Crystal; Symmetry; System; Functional; Remark; Result; measured
ZnSiN2; P21/c; -1.5% biaxial strain in the (001) plane, other dimensions held; GGA-PBE; -; mean electron effective mass 0.33 m_e; -
marcasite ferrous disulfide; Pnnm; -0.8% uniaxial strain along [001]; r²SCAN; -; mean electron effective mass 1.58 m_e; -
Mn3Fe3Sn2N2; P-4m2; +0.8% biaxial strain in the (100) plane; PET-OMat-S (machine-learned potential); -; volume 12.3 Å³/atom; -
rhombohedral intermetallic FeNi; R-3m; -; GGA-PBEsol; -; net magnetic moment 1.55 μB/atom; FeNi (alloy, Fm-3m): saturation moment per atom 1.64 μB (magnetic induction)
hexagonal NaGaSeTe; P-6m2; on the lattice of InGaSeTe; DFT-LDA; -; density of states within about 0.2 eV of the Fermi level 0.823 states/eV per atom; -
tetragonal Sr2SbTaO6; P4/mmm; -; GGA-PBE; -; volume 14.8 Å³/atom; -
tetragonal ordered HfGe0.5Si0.5S; P-4m2; -; GGA-PBEsol; -; formation energy -1.21 eV/atom; -
orthorhombic ZrGeO4 (zirconium orthogermanate); Pmn21; +1.5% biaxial strain in the (100) plane; GGA-PBE; -; "hole mass (harmonic mean over directions) 1.951 m_e; energy relative to the unstrained cell 4.638 meV/atom; mean in-plane stress, positive in tension 4.436 GPa"; -
antiperovskite Fe3NiN; -; -1.5% uniaxial strain along [110]; MACE-MPA-0 (machine-learned potential); -; volume 10.5 Å³/atom; -
GeSbSe; Pnna; -; PBE+D3(BJ); -; "lattice constant a 5.378 Å; lattice constant b 10.79 Å; lattice constant c 11.89 Å; density 5.262 g/cm³; mean distance to the nearest neighbour 2.488 Å; shortest distance from Se to its first shell of neighbours 2.396 Å"; -
trigonal ordered Mo0.5W0.5N; P3m1; -0.5% biaxial strain in the (10-10) plane; GGA-PBE; -; "lattice constant c 22.83 Å; density 12.69 g/cm³; mean distance to the nearest neighbour 2.173 Å; shortest distance from N to its first shell of neighbours 2.165 Å; longest distance from N to its first shell of neighbours 2.197 Å; strain normal to the (10-10) plane 0.364 %"; -
AgI; Fm-3m; +1.6% biaxial strain in the (001) plane, other dimensions held; revPBE; -; computed band gap 0.57 eV; unstrained AgI (phase not stated): band gap 2.8 eV (298 K)
ZrSn3S8 (zirconium tin sulfide); -; two-dimensional crystal; r²SCAN; -; "lattice constant a 3.670 Å; lattice constant b 12.79 Å; mean distance to the nearest neighbour 2.566 Å; height between the outermost atoms 2.980 Å"; -
trigonal Ge2Sc2Te5; P-3m1; +2.4% biaxial strain in the (0001) plane; rVV10; -; lowest optical phonon at the zone centre (negative if imaginary) -56.42 cm⁻¹; -
Sn2Ge3SiN8; Cm; +1.5% biaxial strain in the (001) plane; HSE06@PBE; -; computed band gap 2.16 eV; -
CuSbPI; P3m1; -; MACE-MPA-0+D3(BJ) (machine-learned potential); without LO-TO splitting; highest zone-center phonon frequency 218 cm-1; -